Computed values

We ran r²SCAN+rVV10 on tetragonal AsIn2Pb2 [P-4m2] and found that its density is 7.54 g/cm³, its cohesive energy is 2.83 eV/atom and its states at Fermi level is 0.381 per eV per atom. When rhombohedral LaNaO6Pt2 [R3] is calculated with HSE06 with independent particles, the Abbe number on HSE06's bands is 16.8, the electronic permittivity by independent particles on HSE06's bands is 4.88 and the absorption coefficient at 193 nm on HSE06's bands is 109.14 per μm. When triclinic Ge2Na2PdRb4S8 [P-1] is calculated with rev-vdW-DF2, the magnetic moment is 0.00 μB/atom. When tetragonal GeSSe [I-42d] is calculated with PBEsol, the formation energy is -0.26 eV/atom. We ran r2SCAN on rhombohedral AlBe3CuO5 [R3m] (temperature: 300) and found that its lattice thermal conductivity in its best direction at 300 K by the Boltzmann equation in r2SCAN is 112.52 W/(m K), its mean lattice thermal conductivity with one isotope of each element at 300 K by the Boltzmann equation in r2SCAN is 87.53 W/(m K), its share of the heat-carrying phonons' scattering that is by four-phonon collisions at 300 K by the Boltzmann equation in r2SCAN is 4.7 %, its free path beyond which half of the heat is carried at 300 K by the Boltzmann equation in r2SCAN is 49.4 nm, its lattice thermal conductivity along a at 300 K by the Boltzmann equation in r2SCAN is 112.52 W/(m K) and its lattice thermal conductivity along b at 300 K by the Boltzmann equation in r2SCAN is 112.52 W/(m K). When Pb5Cu2Se6 [C2/m] is calculated with HSE06, the formation energy is -0.51 eV/atom. When tetragonal Bi2CaO4 [P4_2/mbc] is calculated with r²SCAN+rVV10, the volume is 18.9 Å³/atom. When orthorhombic CrVO4 (chromium orthovanadate) [Pmn2_1] is calculated with r²SCAN+U, the volume is 9.9 Å³/atom. Measurements on CrVO4 (Cmcm) find a volume of 11.38 Å³/atom (diffraction). We ran r²SCAN+U on tetragonal K4MnO14V4Zn [P4_2/m] and found that its bulk modulus is 39 GPa. When the (10-1) surface of CsAlO2 [P2/m] is calculated with r2SCAN, the surface energy is 0.42 J/m2. When orthorhombic PtRhSb [Pnma] is calculated with r²SCAN, intrinsic part, bands filled at 300 K, the spin Hall conductivity in r2SCAN is 229 ħ/e S/cm and the spin Hall conductivity in r2SCAN with the spin along its own flow is 133 ħ/e S/cm. We ran r2SCAN on monoclinic Ca2MgN4OZn4 [P2_1/m] and found that its formation energy is -0.89 eV/atom. We ran r2SCAN on orthorhombic B6BeNi2Y3 [Cmmm] and found that its calculated band gap is 0.00 eV. We ran HSE06 with spin-orbit coupling where it matters, at 300 K on tetragonal Ga2GeP4Zn [I-42m] and found that its density-of-states mass of the electrons in HSE06 is 1.43 mₑ. We ran r2SCAN on tetragonal O6Ta2Ti [P4_2/mnm] (no spin) and found that its density is 8.18 g/cm³, its cohesive energy is 7.20 eV/atom and its states at Fermi level is 0.587 per eV per atom. We ran r2SCAN on tetragonal GaLiO4Zn2 [I-42m] and found that its volume is 11.3 Å³/atom. We ran r2SCAN on trigonal ScMo2C2H [P-3m1] and found that its bulk modulus is 255 GPa. When TiNb3O6 [R-3] is calculated with r2SCAN, the magnetic moment is 0.00 μB/atom. We ran r²SCAN+rVV10 on Tl2In10Sn3Te19 [C2] and found that its lattice thermal conductivity in its best direction at 300 K by the Boltzmann equation in r2SCAN is 0.32 W/(m K). When tetragonal CuIn8Tc2 [P4/mmm] is calculated with PBEsol, the shear modulus is 50 GPa and the Young's modulus is 127 GPa. We ran PBEsol on CaMn2Si2 [I4/mmm] and found that its phonon-limited resistivity at 300 K along the best direction is 140.95 μΩ cm, its size of the mean spin polarisation of a current that phonons alone scatter is 0.00 % and its largest spin polarisation along any direction of a current that phonons alone scatter is 0.00 %. We ran PBEsol on a (100)-oriented cubic OsRu3Si4 surface [Im-3m] and found that its surface energy is 2.24 J/m2. We ran r2SCAN on K2Ag [I4/mcm] and found that its magnetic moment is 0.00 μB/atom. We ran r²SCAN+U on tetragonal LiMoO2 [I4_1/amd] and found that its lowest optical vibration at Γ in either order is 188 cm⁻¹ and its spin-phonon shift at Γ is 40 cm⁻¹. We ran r²SCAN+rVV10 on orthorhombic BiIn2S4 [Imma] and found that its density is 5.25 g/cm³, its energy above competing phases is 120 meV/atom, its cohesive energy is 3.42 eV/atom and its states at Fermi level is 0.25 per eV per atom. We ran r²SCAN with independent particles and HSE06's gap, at 589 nm on monoclinic Lu2O7Sn4 [P2_1] and found that its birefringence at 589 nm, if that lies below the direct gap is 0.089 and its refractive index at 589 nm, if that lies below the direct gap is 2.53. When a (111)-oriented cubic In8O8Pb surface [Fm-3m] is calculated with r2SCAN, the surface energy is 0.49 J/m2. We ran Boltzmann equation in the hybrid HSE06 on beta-silylpotassium [Pnma] (temperature: 300) and found that its mean width of the phonons, as a share of their frequency, at 300 K by the Boltzmann equation in HSE06 is 12.47 %. When InGaSe3 [P61] is calculated with TASK, the calculated excess of the least direct gap over the band gap in TASK is 0.08 eV. When orthorhombic Cr2FO3 [Amm2] is calculated with r2SCAN, the volume is 9.9 Å³/atom. We ran r2SCAN on cubic Al3B4Be5 [P-43m] (spin-orbit: if heavy) and found that its logarithmic mean energy of the phonons that couple is 53.4 meV and its product of λ and the phonons' mean square energy in r2SCAN, with any correction for spin-orbit coupling is 919 meV². When MgBeMn2Ga4Mo3O16 [P63mc] is calculated with HSE06, the volume is 10.6 Å³/atom.